{"compound": "wurtzite aluminum antimonide", "space_group": "P6_3mc", "system": "+2% biaxial strain in the (10-10) plane", "method": "PBE", "volume [Å³ per atom]": 31.1, "experiment": "unstrained AlSb (F-43m): volume = 28.86 Å³/atom (diffraction)"}
{"compound": "Ge5SiN8", "space_group": "I-4", "method": "PBEsol", "volume [Å³ per atom]": 11.1}
{"compound": "LaPbAlNbO6", "space_group": "F-43m", "system": "-3% biaxial strain in the (001) plane", "method": "PBE", "volume [Å³ per atom]": 12.0}
{"compound": "vacancy-ordered double perovskite cesium hexachloroplatinate", "method": "LDA", "volume [Å³ per atom]": 26.5, "experiment": "volume = 29.41 Å³/atom (diffraction)"}
{"compound": "Fe5PO8", "space_group": "C2", "method": "PBE+U", "volume [Å³ per atom]": 10.8}
{"compound": "B1 lead selenide", "method": "vdW-DF-cx", "volume [Å³ per atom]": 29.4, "experiment": "volume = 28.67 Å³/atom (298 K, diffraction)"}
{"compound": "HGaO2", "space_group": "Pnnm", "method": "PBEsol", "volume [Å³ per atom]": 7.7, "experiment": "HGaO2 (Pnma): volume = 8.19 Å³/atom (diffraction)"}
{"compound": "cubic gallium arsenide", "method": "r2SCAN", "volume [Å³ per atom]": 22.8, "experiment": "volume = 22.59 Å³/atom (diffraction)"}
{"compound": "Sc2V3BiO9", "space_group": "Cmc21", "method": "PBE+U", "volume [Å³ per atom]": 12.4}
{"compound": "InAl3P2As2", "space_group": "Pmm2", "system": "at 1.5 GPa", "method": "r2SCAN", "volume [Å³ per atom]": 22.5}
{"compound": "ScAl3O6", "space_group": "R-3", "method": "PBEsol", "volume [Å³ per atom]": 9.8}
{"compound": "Cd4S2SeTe", "space_group": "Cm", "system": "-3% biaxial strain in the (001) plane", "method": "Stillinger-Weber (force field)", "volume [Å³ per atom]": 26.6}
{"compound": "TiPtSi2", "space_group": "P2_1/m", "system": "+0.75% biaxial strain in the (001) plane", "method": "PBEsol", "volume [Å³ per atom]": 15.4}
{"compound": "Sn7Si5", "space_group": "P3m1", "system": "-2.4% uniaxial strain along [11-20]", "method": "PBEsol", "volume [Å³ per atom]": 27.7}
{"compound": "Ba2BiNbO6", "space_group": "Pmm2", "method": "PBEsol", "volume [Å³ per atom]": 17.3}
{"compound": "calcium titanate", "space_group": "R3m", "method": "SevenNet-l3i5 (machine-learned potential)", "volume [Å³ per atom]": 12.0, "experiment": "CaTiO3 (Pnma): volume = 11.18 Å³/atom (diffraction)"}